Q: What does DFT-LDA give for Pt2CuAl4 intermetallic in #139?
A: The DOS near E_F (about ±0.2 eV) is 0.303 states/eV per atom.

Q: What does r2SCAN meta-GGA give for TiTaFeCo intermetallic in #216 (remark: without LO-TO splitting)?
A: The ω_max(Γ) is 259 cm-1.

Q: What does r2SCAN meta-GGA give for Ta2SnSi3C6 in P1 (on the lattice of Ge2SnSi3C6)?
A: The DOS near E_F (about ±0.4 eV) is 0.248 states/eV per atom.

Task: estimate the rVV10 result for yttrium cobalt aluminum silicide (Y3CoAl3Si2) in #189.
Answer: single-crystal elastic constant C33 179.7 GPa, single-crystal elastic constant C44 97.37 GPa, ν_VRH 0.202, polycrystalline longitudinal sound velocity 6.480 km s⁻¹, shear sound speed (polycrystalline) 3.962 km s⁻¹ and θ_D^el 488.3 K

Q: What does GFN1-xTB (tight binding) give for Sn3Ge12Si in #156?
A: The softest optical mode frequency at q = 0 (negative if unstable) is 23.16 cm-1.

Q: What does DFT-LDA give for Ga2Se2Te in #109 ((001) biaxial strain, ε = -1.5%)?
A: The directionally averaged hole effective mass (harmonic mean) is 0.326 m_0, the strain energy is 2.714 meV atom⁻¹ and the mean in-plane normal stress in the tension-positive convention is -1.097 GPa.

Q: What does HSE06 hybrid DFT give for Zn2Ge2Sb3P in #5?
A: The calculated bandgap energy is 0.8 eV.

Q: What does HSE06 hybrid DFT give for rhodium silver germanide (Rh2AgGe) in #225?
A: The atomic volume is 14 Å³ per atom.

Q: What does PET-MAD-S 1.6 (machine-learned potential) give for cesium lithium cadmium selenide (CsLiCdSe2) in #8?
A: The Voigt–Reuss–Hill shear modulus is 13.31 GPa, the Hill-averaged Young's modulus is 33.11 GPa, the Γ-point frequency of the computational cell's topmost phonon branch is 410.3 cm-1, the total energy with respect to the I-4m2-ordered phase is 17.96 meV atom⁻¹, the ν_VRH is 0.243 and the polycrystalline longitudinal sound velocity is 2.890 km s⁻¹.

Q: What does DFT-LDA give for iridium antimonide (IrSb) in #225?
A: The DOS near E_F (about ±0.2 eV) is 0.532 states/eV per atom, the mean carrier speed at the Fermi energy is 7.518 10⁵ m/s and the relative total energy (P63/mmc phase taken as zero) is 399.7 meV atom⁻¹.

Q: What does r2SCAN meta-GGA give for ScAl2GeNO in #166?
A: The atomic volume is 14 Å³ per atom.

Q: What does DFT-LDA give for lanthanum thallium selenide (LaTlSe2) in #166?
A: The atomic volume is 30 Å³ per atom.

Task: estimate the DFT-LDA result for C4HN5 in P21/c (at 2 GPa).
Answer: calculated E_g^dir 3.712 eV

Q: What does DFT (PBEsol) give for ZnPtSn intermetallic in #216?
A: The single-crystal elastic constant C44 is 28.85 GPa, the ν_VRH is 0.408, the polycrystalline longitudinal sound velocity is 3.753 km s⁻¹, the shear sound speed (polycrystalline) is 1.480 km s⁻¹ and the θ_D^el is 186.2 K.

Task: estimate the r2SCAN meta-GGA result for O3-NaScO2 (sheared by +6.75% between the [0001] and [1-100] axes).
Answer: lowest photon energy hν with α ≥ 10 μm⁻¹ 5.252 eV, power reflection coefficient at 589 nm 10.44 %, optical constant n at 589 nm 1.955, imaginary refractive index (589 nm) 0.000, optical constant n at 193 nm 2.083 and imaginary refractive index (193 nm) 0.618

Q: What does r2SCAN meta-GGA give for hafnium nickel germanide (Hf8NiGe3) in #89 (sheared by +1.5% between the [100] and [001] axes)?
A: The avg. NN distance r_NN is 2.716 angstrom, the shortest Hf–neighbor distance in the first coordination shell is 2.751 angstrom and the maximum first-shell Hf–neighbour separation r_max is 3.554 angstrom.

Task: estimate the PET-MAD-S 1.6 (machine-learned potential) result for Cd2Hg3S5 in R3m (-1.2% uniaxial strain along [1-100]).
Answer: atomic volume 26 Å³ per atom

Q: What does r2SCAN+SOC give for YScZnIn in P42/mmc?
A: The DOS near E_F (about ±0.4 eV) is 0.628 states/eV per atom.

Task: estimate the DFT-LDA result for Pd2Si in P-62m (+2% biaxial strain in the (10-10) plane).
Answer: DOS near E_F (about ±0.2 eV) 0.222 states/eV per atom

Q: What does r2SCAN meta-GGA give for Rh2AlIn intermetallic in #164?
A: The atomic volume is 15 Å³ per atom.

Q: What does MACE-MPA-0 (machine-learned potential) give for Nb7Sn intermetallic in #139 ((110) biaxial strain, ε = -1.2%)?
A: The atomic volume is 18 Å³ per atom.

Task: estimate the DFT-LDA result for ScCuP2Se6 in P-31c (on the lattice of ScAgP2Se6).
Answer: calculated E_g^dir 0.909 eV

Task: estimate the DFT (PBEsol) result for Ga4P3F3 in #8.
Answer: conduction-band effective mass 0.16 m_0

Task: estimate the r2SCAN+rVV10 result for CO2 in #136 (external pressure of 2 GPa) (remark: without LO-TO splitting).
Answer: ω_max(Γ) 2369 cm-1
Measurements on CO2 (alpha-CO2 (cubic), Pa-3) find a highest zone-centre phonon of 2344 cm⁻¹ (film, 65 K, infrared transmission spectroscopy).